Sc2S3 in Fddd, Ti substituting for Sc (site 1 of 2), 1 in 16
functional: DD-r2SCANH
remark: doubtful
calculated largest Eg near the Fermi energy: 1.343 eV
calculated energy gap between occupied and unoccupied states: 1.343 eV
measured: undoped Sc2S3 (Fddd): band gap 2.53 eV (powder, diffuse reflection spectroscopy)

AgIF6 in Fm-3m, Pt substituting for Ag, 1 in 4
functional: PBEsol
remark: doubtful
calculated largest Eg near the Fermi energy: 1.081 eV

Ag2CO3 in P-6, Ge substituting for C (site 3 of 3), 1 in 6
functional: PBEsol
calculated largest Eg near the Fermi energy: 0.506 eV
calculated energy gap between occupied and unoccupied states: 0.506 eV
measured: undoped Ag2CO3 (monoclinic, P21/m): band gap 2.5 eV

β-magnesium molybdate, point defect P_Mg (site 2 of 2), 1 in 4
functional: DD-r2SCANH
calculated largest Eg near the Fermi energy: 1.964 eV
calculated energy gap between occupied and unoccupied states: 1.356 eV
net magnetic moment of the simulation cell (spin only): 1 μB
largest atomic spin magnetic moment: 0.397 μB
measured: undoped MgMoO4 (C2/m): band gap 4.97 eV (single crystal, optical absorption edge)

magnesium germanium diphosphide in I-42d, point defect Rh_Mg, 12.5% Rh
functional: MS-B86bl
calculated largest Eg near the Fermi energy: 0.544 eV
calculated energy gap between occupied and unoccupied states: 0.000 eV
measured: undoped MgGeP2 (sphalerite, F-43m): band gap 2.0 eV

Bi2Pt2O7 in Fd-3m
functional: DD-RSH-CAM
calculated largest Eg near the Fermi energy: 2.510 eV
calculated energy gap between occupied and unoccupied states: 2.510 eV

copper zinc tin sulphide in Pmn2_1, point defect As_S (site 3 of 3), 1 in 16
functional: HSE06
calculated largest Eg near the Fermi energy: 1.019 eV
calculated energy gap between occupied and unoccupied states: 0.000 eV

rhombohedral KNbO3 in R3m, Si substituting for O, 1 in 21
functional: r2SCAN+D3(BJ)-ATM
calculated largest Eg near the Fermi energy: 1.125 eV
calculated energy gap between occupied and unoccupied states: 0.746 eV

γ-cupric molybdate
functional: r2SCAN+rVV10
calculated largest Eg near the Fermi energy: 0.925 eV
calculated energy gap between occupied and unoccupied states: 0.925 eV

Ti2Sn3S4Se6 in P1, point defect Ga_Sn (next to 2 S and 4 Se), 1 in 6
functional: HSE06+D3(BJ)
calculated largest Eg near the Fermi energy: 0.581 eV
calculated energy gap between occupied and unoccupied states: 0.000 eV

BaLaNO in Pmc2_1, neutral point defect N_i, 32-atom cell
functional: PBEsol+D3(BJ)
remark: doubtful
calculated largest Eg near the Fermi energy: 0.541 eV

YGe2TaO8 in I-4m2, La substituting for Y, 1 in 4
functional: B3PW91
calculated largest Eg near the Fermi energy: 5.341 eV
calculated energy gap between occupied and unoccupied states: 5.341 eV